First-principles data

PET-MAD-S 1.6 (machine-learned potential) run on Nb10GaGe [C2/m] finished: shear modulus (VRH average) = 44.95 GPa, polycrystalline Young's modulus (Hill) = 122.0 GPa, highest zone-center phonon frequency of the computed cell = 238.4 cm^-1, formation energy referenced to the Cmmm phases of Nb₅Ge and Nb₅Ga = 1.862 meV/atom, Poisson's ratio (Voigt–Reuss–Hill average) = 0.357, longitudinal wave velocity of the polycrystalline aggregate = 4.889 km s⁻¹
DFT (PBEsol) run on monoclinic InGa₂BSb₄ [Pm, monoclinic] finished: cell volume per atom = 27 Å3/atom
PBEsol+D3(BJ) run on CH4 [C2/c] finished: frequency of the lowest Γ-point optical mode (negative values denote imaginary frequencies) = 53.10 cm^-1
r2SCAN meta-GGA run on beta-antimony tetroxide [C2/c, monoclinic] finished: theoretical density = 6.609 g/cm³, nearest-neighbor distance averaged over all atoms = 1.996 Å, unit-cell edge length a = 12.13 Å, lattice parameter b = 4.864 Å, lattice parameter c = 5.406 Å, β (conventional cell) = 104.2 degrees; vs experiment: a = 12.061, b = 4.836, c = 5.383 Å (single crystal, single-crystal X-ray diffraction, on the paper's own axes); SbO2 (cervantite, Pna21): density 6.64 g/cm³ (synthetic)
DFT (PBEsol) run on monoclinic magnesium niobium oxide (Mg₂Nb₂O₇) [C2/m, monoclinic] finished: heat of formation = -2.7 eV per atom
rVV10 run on orthorhombic yttrium gallium telluride (YGaTe₃) [Cmc2₁, orthorhombic] (remark: without LO-TO splitting) finished: ω_max(Γ) = 206 cm^-1
DFT (PBEsol) run on Ti6PtGa [Pm-3] finished: frequency of the lowest Γ-point optical mode (negative values denote imaginary frequencies) = 121.4 cm^-1, λe-ph = 0.683, mean free path of electrons at 300 K = 1.611 nm
HISS+SOC run on CsMg4Sb3 [P4/mmm], at 2 GPa finished: calculated smallest direct gap = 1.416 eV
DFT-LDA run on trigonal AsSeCl [P3m1, trigonal], (0001) plane strained biaxially by +3% finished: frequency of the lowest Γ-point optical mode (negative values denote imaginary frequencies) = 106.3 cm^-1
r2SCAN+D3(BJ) run on In3Se2S2 [C2/m], -4.5% biaxial strain in the (001) plane finished: cell volume per atom = 22 Å3/atom
DFT (PBEsol) run on cubic copper thiophosphate [P4̄3m, cubic] finished: near-Fermi-level density of states (DOS, window half-width ≈ 0.2 eV) = 0.166 states/eV per atom, shear modulus (VRH average) = 33.93 GPa, polycrystalline Young's modulus (Hill) = 90.83 GPa, C11 = 121.0 GPa, C12 = 80.25 GPa, C44 = 47.77 GPa
DFT (PBEsol) run on tetragonal potassium strontium tin telluride (K₂SrSnTe₄) [I4̄2m, tetragonal] finished: CBM effective mass = 0.34 m₀